Within PBEsol, a (110)-oriented GeS2-II surface (7.9 Å thick) is found to have an E_vac − E_CBM of 4.7 eV.
a (11-20)-oriented rhombohedral ZnSiN2 surface (space group R3m, no. 160) (4.6 Å thick) was studied in PBE, where its E_vac − E_CBM equals 4.5 eV.
Within PBE+D4, a (110)-oriented zincblende AlAs surface (space group F-43m, no. 216) (12.2 Å thick) is found to have an E_vac − E_CBM of 4.3 eV. In the lab, AlAs (F-43m) shows an electron affinity of 3.5 eV (300 K).
Within revPBE, a (110)-oriented α-CsCl surface (14.4 Å thick) is found to have an E_vac − E_CBM of 0.9 eV.
a (11-20)-oriented layered alpha-LiAlO2 surface (14.0 Å thick) was studied in PBE+D3(BJ), where its E_vac − E_CBM equals 2.1 eV.
A sheet of 2H-WS2 (space group P63/mmc) (1 layer) was studied in r2SCAN, where its E_vac − E_CBM equals 3.9 eV. Experiment gives WS2 (R3m) an electron affinity of 3.62 eV (film, 1 layer, inverse photoemission with UPS).
The (0001) surface of β-Si3N4 (space group P63/m) (5.8 Å film) was studied in HSE06@PBE, where its E_vac − E_CBM equals 3.3 eV. As measured, Si3N4 (amorphous) has an electron affinity of 2 eV.
The (100) surface of TiPdAlAs (space group Pmn21) (3.6 Å film) was studied in PBE, where its E_vac − E_CBM equals 4.2 eV.